{"formula": "alpha-boron suboxide", "xc": "BLYP", "computed bandgap energy [eV]": 2.26}
{"formula": "Zr2P2ClBr", "case": "sheet, +2% biaxial strain in its plane", "xc": "AM05", "computed bandgap energy [eV]": 0.39}
{"formula": "Ba2ZrTiO6", "sg": "P4/mmm", "xc": "r2SCAN+rVV10", "computed bandgap energy [eV]": 2.24, "expt.": "Ba2ZrTiO6 (alloy, Pm-3m): band gap 3.3 eV (diffuse reflectance)"}
{"formula": "MnGa4", "sg": "Im-3m", "xc": "LDA", "computed bandgap energy [eV]": 0.00, "expt.": "band gap 0 eV (a metal, no gap)"}